1. cubic Ag3PO4: B3LYP calculated minimum direct band gap 2.24 eV
2. monoclinic TlGaSe2, using the r2SCAN-rVV10 relaxed structure: HSE06 calculated minimum direct band gap 1.91 eV
3. Na2W2O7 (Cmce): PBE0 calculated minimum direct band gap 6.33 eV
4. NdVO4 (I41/amd): AM05 (remark: 4f levels left out) calculated minimum direct band gap 2.99 eV; vs experiment: optical gap 3.72 eV (zircon, single crystal, 298 K, direct, optical absorption)
5. BaCuB2O5 (C2): PBE+D3 calculated minimum direct band gap 1.01 eV
6. B2 TlBr, using the r2SCAN-rVV10 relaxed structure: G0W0@r2SCAN, plus r2SCAN's shift by spin-orbit coupling calculated minimum direct band gap 3.05 eV; vs experiment: smallest direct gap 3.02 eV
7. gillespite I (BaFeSi4O10): HSE06+D3 (remark: D3 may have made this false) calculated minimum direct band gap 4.40 eV
8. Cs2Ag2TiS4 (P42/mcm), on the r2SCAN+rVV10 structure: HISS calculated minimum direct band gap 3.26 eV
9. CdCl2 (R-3m): HSEsol calculated minimum direct band gap 5.11 eV; vs experiment: band gap 6.4 eV (single crystal, near-normal-incidence reflectance)
10. double perovskite Cs2NaFeCl6, structure optimized with r2SCAN+rVV10+U: PBE0 calculated minimum direct band gap 3.87 eV; vs experiment: optical gap 2.48 eV (at 90 K, by optical absorption, on a single crystal)
11. orthorhombic SrBi2Nb2O9, based on the r2SCAN crystal structure: HLE17 calculated minimum direct band gap 2.54 eV; vs experiment: band gap 3.43 eV (powder, UV-visible absorption edge)
12. pyrite-type OsS2, based on the r2SCAN crystal structure: B3LYP calculated minimum direct band gap 1.61 eV
13. B3 BeS, based on the r2SCAN crystal structure: DD-RSH-CAM calculated minimum direct band gap 7.47 eV
14. 2H-MoSe2, using the r2SCAN-rVV10 relaxed structure: LC-ωPBE calculated minimum direct band gap 5.55 eV; vs experiment: smallest direct gap 1.47 eV (single crystal, optical absorption)
15. hexagonal Na3Sb, using the r2SCAN-rVV10 relaxed structure: r2SCANh calculated minimum direct band gap 1.37 eV; vs experiment: band gap 1.1 eV (hexagonal, Na3As type, n-type)
16. K2CrO4 (Pnma): HSE06+D3 calculated minimum direct band gap 4.67 eV
17. orthorhombic PdSe2, using the r2SCAN-rVV10 relaxed structure: TASK calculated minimum direct band gap 0.84 eV
18. inverse spinel MgIn2S4 (Imma), based on the r2SCAN crystal structure: PBE0 calculated minimum direct band gap 2.64 eV
19. Bi2Hg3S2Cl8 (C2/m): HSE06, corrected for spin-orbit coupling calculated minimum direct band gap 3.52 eV; vs experiment: band gap 3.26 eV (optical measurement)
20. defect chalcopyrite ZnGa2Se4: r2SCAN calculated minimum direct band gap 2.04 eV; vs experiment: band gap 2.2 eV (defect chalcopyrite, 298 K, approximate)
21. n = 2 Ruddlesden–Popper Sr3Ti2O7, based on the r2SCAN crystal structure: r2SCANh calculated minimum direct band gap 3.46 eV
22. orthorhombic SiS2 (Ibam): LDA calculated minimum direct band gap 2.58 eV
23. Cs4Ge(P2Se6)2 (Pca21): HSEsol calculated minimum direct band gap 2.42 eV
24. InI (Cmcm), using the r2SCAN-rVV10 relaxed structure: CAM-B3LYP calculated minimum direct band gap 4.11 eV